First-principles data

r2SCAN+U gives monoclinic Cu2CoSiO5 [C2/m, No. 12] a largest local spin moment inside an integration sphere of 2.60 μ_B. r2SCAN+U+rVV10 predicts that SnMoO2 [P2/c] has a largest local spin moment inside an integration sphere of 1.75 μ_B. r2SCAN gives tetragonal Rb2KAgF6 [I4/m, No. 87] a largest local spin moment inside an integration sphere of 0.97 μ_B. r2SCAN gives tetragonal Y2CrPt9 [P4/mmm, No. 123] a largest local spin moment inside an integration sphere of 3.19 μ_B. r2SCAN gives orthorhombic Y3Co3Al4 [Pnma, No. 62] a largest local spin moment inside an integration sphere of 1.40 μ_B, a mean spin splitting ⟨ΔE_s⟩ of the filled bands (topmost 1 eV) of 0.009 eV, an average spin splitting in the lowest 1 eV of unoccupied states of 0.013 eV and an E(best non-AM order) − E(best AM order) of 1.0 meV per magnetic atom. r2SCAN+U predicts that orthorhombic LuFeO3 has a largest local spin moment inside an integration sphere of 3.93 μ_B, a mean spin splitting ⟨ΔE_s⟩ of the filled bands (topmost 1 eV) of 0.024 eV, an average spin splitting in the lowest 1 eV of unoccupied states of 0.006 eV and an E(best non-AM order) − E(best AM order) of 26 meV per magnetic atom. As measured, LuFeO3 (P63cm) has an ordered moment of 2.84 μB (for Fe, 6 K, neutron diffraction). r2SCAN+U predicts that tetragonal Mg14ZnCoO16 [P4/mmm, No. 123] has a largest local spin moment inside an integration sphere of 2.59 μ_B. r2SCAN gives tetragonal MnPt5Se [P4/mmm, No. 123] a largest local spin moment inside an integration sphere of 4.20 μ_B. r2SCAN+U gives Mn3SnO8 [R-3m] a largest local spin moment inside an integration sphere of 2.69 μ_B. r2SCAN gives Co2Nb9S6 [P-62m] a largest local spin moment inside an integration sphere of 1.19 μ_B and an E(best non-AM order) − E(best AM order) of -109 meV per magnetic atom. r2SCAN gives Zr2MnB2 [P4/mbm] a largest local spin moment inside an integration sphere of 3.09 μ_B and an E(best non-AM order) − E(best AM order) of -111 meV per magnetic atom. r2SCAN+U predicts that monoclinic CsMoO(P2O7) [P21/c, No. 14] has a largest local spin moment inside an integration sphere of 0.43 μ_B and an E(best non-AM order) − E(best AM order) of -1.7 meV per magnetic atom. r2SCAN+rVV10 gives Rb2USnSe4 [P2/m] a largest local spin moment inside an integration sphere of 2.02 μ_B. r2SCAN+U+rVV10 gives monoclinic CaFe2I8 [C2/m, No. 12] a largest local spin moment inside an integration sphere of 3.81 μ_B. r2SCAN gives La3Mn2N5 [Immm] a largest local spin moment inside an integration sphere of 2.90 μ_B. r2SCAN predicts that monoclinic Gd(SO4)Cl [P21/c, No. 14] has a largest local spin moment inside an integration sphere of 6.87 μ_B, a mean spin splitting ⟨ΔE_s⟩ of the filled bands (topmost 1 eV) of 0.004 eV, an average spin splitting in the lowest 1 eV of unoccupied states of 0.001 eV and an E(best non-AM order) − E(best AM order) of 0.0 meV per magnetic atom.